DFT-r2SCAN gives ordered NaInTe0.5Se1.5 [C2] an effective mass of electrons of 0.24 m0.
DFT-PBEsol gives La4Mg3Ga [R-3m] a cell volume per atom of 28.5 Å3/atom.
DFT-PBEsol predicts that ordered La3P2Te0.5Se0.5 [C2/m] (remark: doubtful: it relaxed to a cell whose proportions differ from the given one's by over 8%) has an E_form of -1.70 eV atom⁻¹.
DFT-r2SCAN predicts that ZrAuGa [F-43m] has a calculated density of 9.674 g/cc, an average nearest-neighbor distance of 2.712 angstrom, a cell parameter a of 6.264 angstrom and an average nearest-neighbor distance at the 4-coordinate Zr site of 2.712 angstrom.
WC predicts that Zr2Hf [P-62m] (remark: doubtful: it includes the strain energy of another functional's geometry) has an E_form of 0.01 eV atom⁻¹.
AM05 predicts that Ag3PtTa2 [R-3m] has a DOS within ~0.2 eV of E_F of 1.339 states/eV per atom.
PET-OMat-S (machine-learned potential) gives PdFe3P [Pm-3m] a lowest zone-center optical phonon frequency (negative if imaginary) of -154.2 cm^-1.
DFT-r2SCAN gives ordered Ba0.25Sr0.75O [Pm-3m] (at a pressure of 6 GPa) a lowest zone-center optical phonon frequency (negative if imaginary) of 75.28 cm^-1, a lattice thermal conductivity at room temperature, averaged over x, y and z of 7.803 W/(m K) and a Tr(κ_L)/3 at room temperature with zero isotopic mass variance of 7.825 W/(m K).
DFT-r2SCAN gives GeSb [Fm-3m] (keeping the AuSb lattice) a bulk resistivity at room temperature of 10.7 μΩ cm.
DFT-PBEsol predicts that Cu3NaSe2 [P-3m1] has a cell volume per atom of 21.9 Å3/atom.
PET-MAD-S 1.6 (machine-learned potential) predicts that Al6PdY2 [P-3m1] has an E_form of -0.60 eV atom⁻¹.
WC gives CuTl2SbS4 [I-42m] a cell volume per atom of 27.3 Å3/atom.
LDA+SOC gives hcp In [P63/mmc] a DOS within ~0.2 eV of E_F of 0.454 states/eV per atom and an average Fermi velocity of 13.52 10⁵ m/s.
DFT-r2SCAN gives GaPd8 [I4/mmm] a DOS within ~0.2 eV of E_F of 1.062 states/eV per atom.
DFT-r2SCAN gives HgSb2 [I4122] a calculated density of 7.548 g/cc, an average nearest-neighbor distance of 2.868 angstrom, a cell parameter a of 8.703 angstrom, a lattice parameter c of 5.160 angstrom and an average nearest-neighbor distance at the 4-coordinate Hg site of 2.938 angstrom.
DFT-HSE06 gives Hf2B3C [Imm2] a calculated band gap of 0.00 eV.
DFT (LDA) gives Ba4O3 [P-43m] a bulk modulus B_0 of 37 GPa.
mBJ predicts that CaLaNS [R3m] (remark: doubtful) has a harmonic average of the effective mass of holes over crystal directions of 3.304 m0.
r2SCAN+rVV10 predicts that NiV [P4/nmm] has a cell volume per atom of 11.7 Å3/atom.
PET-OMat-S (machine-learned potential) predicts that NiAs-type CoS [P63/mmc] has a cell volume per atom of 12.5 Å3/atom. As measured, it has a volume of 12.66 Å³/atom (diffraction).
DD-r2SCANH gives Ga3AlPAs3 [Pmm2] (-3% biaxial strain in the (001) plane) a calculated band gap of 1.77 eV.
DFT-HSE06 predicts that Pb2NH [P-3m1] has a lowest zone-center optical phonon frequency (negative if imaginary) of -287.8 cm^-1.
DFT-HSE06 gives GeNb3C3Sn [Pmm2] (+0.5% biaxial strain parallel to (001)) a calculated band gap of 0.00 eV.
PET-OMat-S+D3(BJ) (machine-learned potential) gives InGa2AlO6 [R-3] (at 5 GPa) a cell volume per atom of 10.4 Å3/atom.
TASK gives V2Se5 [P21/m] a magnetization M of 0.20 Bohr magnetons per atom.
DFT-HSE06 predicts that ilmenite-type PbCaO3 has a calculated minimum vertical band gap of 3.182 eV, a harmonic average of the effective mass of holes over crystal directions of 2.794 m0, a Hill-averaged shear modulus G_H of 50.36 GPa, a polycrystalline Young's modulus (Hill) of 132.5 GPa, an elastic stiffness constant C11 of 217.0 GPa and an elastic stiffness constant C12 of 114.7 GPa.
rev-vdW-DF2 gives GaBNAs [P-6m2] (-0.5% biaxial strain parallel to (0001)) a ΔE vs. the undeformed cell of 1.473 meV/atom and an average in-plane normal stress (+ tensile, − compressive) of -2.568 GPa.
DFT-r2SCAN gives Li3BrICl [Cc] (-1.5% biaxial strain parallel to (100)) a cell parameter a of 7.321 angstrom, a cell length b of 12.32 angstrom, a lattice parameter c of 7.117 angstrom, a calculated density of 2.880 g/cc, an average nearest-neighbor distance of 2.459 angstrom and a minimum first-shell distance around Li of 2.372 angstrom.
DFT-HSE06 predicts that 4H-ZnS (+1.2% axial strain in the [11-20] direction) has a calculated minimum vertical band gap of 3.386 eV. Experimentally, unstrained ZnS (4H, P63mc) has a band gap of 3.85 eV.
DFT-HSE06 predicts that MnRb2Cl4Br2 [I4/mmm] (remark: without LO-TO splitting) has a maximum zone-center phonon frequency (no LO-TO splitting) of 353 cm^-1.
rVV10 predicts that CN6O [Pnma] (at a pressure of 8 GPa) has a calculated minimum vertical band gap of 3.123 eV.
DFT-HSE06 gives Ni2HfMg [Cmmm] a DOS within ~0.4 eV of E_F of 0.478 states/eV per atom.